Compound & Symmetry & Case & Method & Remark & Result & experimental value \\
\hline
InGa3Sb4 & Pm & - & HSE06 & - & harmonic mean of the directional hole effective masses 0.075 m0 & - \\
potassium trifluorostannate(II) & P2$_{1}$/m & - & EV93 & - & computed energy gap 3.88 eV & - \\
Ca2CuO3 & Immm & +1.5% uniaxial strain along [001] & PET-MAD-S 1.6 (machine-learned potential) & - & volume 12.5 Å³ per atom & unstrained Ca2CuO3 (Immm): volume = 12.56 Å³/atom (diffraction) \\
Ag1 As1 Cd1 S4 & I$\bar{4}$ & - & PBEsol & - & volume 21.9 Å³ per atom & - \\
Cu2 O2 Sr1 & I4$_{1}$/amd & uniaxially strained by +1% along [001] & r2SCAN & - & strain-induced change in total energy 0.611 meV/atom; uniaxial stress (+ tensile, − compressive) 1.332 GPa & - \\
Ag1 Ga2 P1 Se2 & I$\bar{4}$m2 & - & r2SCAN & - & crystallographic density D$_{x}$ 5.195 g/cc; ⟨d$_{NN}$⟩ 2.435 angstrom; unit cell dimension a 3.909 angstrom; unit-cell edge length c 18.25 angstrom; average P-site bond length (4 nearest neighbors) 2.369 angstrom & - \\
As2 Ba1 Ca1 Li2 & P$\bar{3}$m1 & - & vdW-DF3-opt2 & without LO-TO splitting & highest phonon wavenumber at q = 0 (without LO–TO splitting) 392 cm^-1 & - \\
Ag1 Zn2 Zr1 & P4/mmm & - & LAK & - & volume 18.5 Å³ per atom & - \\